Simulation summary

Q: What does PBEsol give for RhNiAl2 [Fm-3m]?
A: The electronic density of states near the Fermi level (within about 0.2 eV) is 0.604 states/eV per atom and the ⟨v_F⟩ is 4.955 10⁵ m/s.

Q: What does LDA give for 4H hexagonal Ag?
A: The electronic density of states near the Fermi level (within about 0.2 eV) is 0.278 states/eV per atom and the ⟨v_F⟩ is 13.58 10⁵ m/s.

Task: estimate the r²SCAN result for Ag4C4N4Te3S [Pm] (+4.5% biaxial strain in the (001) plane, other dimensions held).
Answer: calculated minimum direct band gap 1.955 eV

Task: estimate the HSE06 result for Ga2Al3NSb4 [R3m].
Answer: calculated bandgap 0.00 eV

Q: What does PBEsol give for Sr2BaPBi [P4/mmm]?
A: The ΔE_f is -0.90 eV/atom.

Task: estimate the r2SCAN+rVV10 result for Nb2Sn2S7Se [P3m1].
Answer: ΔE_f -0.86 eV/atom

Task: estimate the rVV10 result for C10H8N2 [P21/c] (+1% uniaxial strain along [001]).
Answer: strain energy 0.018 meV/atom and uniaxial normal stress (compression negative) 0.087 GPa

Task: estimate the B3PW91 result for Ag2HgSiSeTe3 [Cm].
Answer: calculated bandgap 1.18 eV

Task: estimate the PBEsol result for WGaCl6 [F-43m].
Answer: volume 26.3 Å³/atom

Task: estimate the SevenNet-l3i5 (machine-learned potential) result for rutile VO2 (remark: doubtful: it relaxed to a cell whose proportions differ from the given one's by over 8%).
Answer: volume 10.3 Å³/atom
Measurements on VO2 (P42/mnm) find a volume of 9.77 Å³/atom (diffraction).

Q: What does PBEsol give for FeCoPt [P6_3/mmc] (at 4.5 gigapascals)?
A: The lattice parameter along the a axis is 4.057 Å, the unit-cell parameter c is 5.148 Å, the mass density is 14.02 g/cm^3, the ⟨d_NN⟩ is 2.420 Å, the minimum distance from Fe to its nearest neighbors is 2.342 Å and the first-shell Fe bond distance (max.) is 2.673 Å.

Q: What does LDA give for MnFe2PdNi2 [P4mm] (remark: doubtful: it includes the strain energy of another functional's geometry)?
A: The ΔE_f is 0.15 eV/atom.

Task: estimate the WC result for Ba4Zr4O11 [Amm2].
Answer: calculated bandgap 0.00 eV

Task: estimate the PBEsol result for InGaAl8As4P6 [Pm] ((001) biaxial strain, ε_∥ = +1.5%, ε_⊥ = 0).
Answer: m_h* (harmonic average over directions) 0.258 m_0, strain energy 5.672 meV/atom and avg. in-plane stress (+ = tension) 2.729 GPa

Q: What does BEEF-vdW give for HfZrNi2Au [Cmmm] (-1% (001) biaxial strain)?
A: The strain energy is 2.453 meV/atom and the avg. in-plane stress (+ = tension) is -2.110 GPa.

Q: What does SevenNet-0+D3(BJ) (machine-learned potential) give for Ca2ZnO3 [P-3m1]?
A: The volume is 12.3 Å³/atom.